Simulation summary

Compound, Space group, Case, observed, Functional, Remark, Result
V3In, Pm-3n, at 6 GPa, -, r²SCAN, -, volume per atom 15 Å³/atom
Ti2SiC MAX phase, -, -, -, PBEsol+DMFT, -, largest persistent d-electron local moment in the paramagnet 0.069 μB; instantaneous d-shell moment (maximum over sites) 1.561 μB; m*/m_band 1.098
Rb2Sr2AsSb, P4mm, -, -, HSE06, -, volume per atom 43 Å³/atom
Cu3AsSe4, P-43m, at 1 GPa, -, HSE06, -, min. optical phonon freq. at Γ (imag. as negative) 54.91 cm-1
Cu2GaBTe2Se2, C2, -, -, HSE06, -, mass per unit volume 5.839 g/cm³; average nearest-neighbor distance 2.283 Å; unit-cell edge length a 8.061 Å; lattice constant b 10.85 Å; length of lattice vector c 5.647 Å; β (conventional cell) 134.4 degrees
NaSr2LaTe4, P2/m, -, -, HSE06, -, E_f -1.8 eV atom⁻¹
La3YO8, Cm, -, -, r²SCAN, -, volume per atom 15 Å³/atom
Sn3PtS4Se4, P3m1, -, -, SCAN+rVV10, doubtful: the cell isn't fully relaxed, volume per atom 23 Å³/atom
Sc2InAlN4, P4mm, +1.5% biaxial strain in the (001) plane, -, TPSSh, -, calculated Eg (direct) 1.148 eV
alpha-AgAlO2, -, ε_biax = +2.4% in the (10-10) plane, unstrained AgAlO2 (P63/mmc): volume 11.09 Å³/atom (diffraction), r²SCAN, -, volume per atom 11 Å³/atom
Sc2NiBi, Amm2, -, -, PET-OMat-S (machine-learned potential), -, B0 79 GPa
chalcopyrite CdSnP2, -, -, -, PET-OMAD-S (machine-learned potential), -, B0 61 GPa